crystal; symmetry; case; method; remark; result; measured
orthorhombic HgO; -; -2.4% biaxial strain parallel to (010), zero out-of-plane strain; DFT (LDA); doubtful: it relaxed to a cell whose proportions differ from the given one's by over 8%; mean electron effective mass 0.50 m_e; -
tetragonal IrPd2; I4/mmm; P = 8 GPa; DFT-HSE06; -; calculated band gap 0.00 eV; -
C10H10O2S2; C2/c; +0.75% biaxial strain in the (010) plane; PET-OMAD-S+D3(BJ) (machine-learned potential); -; volume 9.8 Å³/atom; unstrained C10H10O2S2 (C2/c): volume 10.54 Å³/atom (153 K, diffraction)
CaPbF6; R-3; -; DFT-PBEsol; doubtful; hole mass (harmonic mean over directions) 8.411 m_e; -
cubic LiTiRhSn; F-43m; -; optPBE-vdW; -; bulk modulus 125 GPa; -
tetragonal AmOCl; P4/nmm; +1.5% uniaxial strain parallel to [110]; DFT-HSE06; doubtful; calculated band gap 2.27 eV; -
tetragonal Ca2Ir4ZnSi3; P-4m2; -; DFT-PBEsol; -; bulk modulus 162 GPa; -
cubic VBiO3; Pm-3m; with the lattice vectors of AlBiO3; DFT-r2SCAN; -; "mean distance to the nearest neighbour 2.034 Å; mean distance from the V site to its 6 nearest neighbours 1.879 Å"; -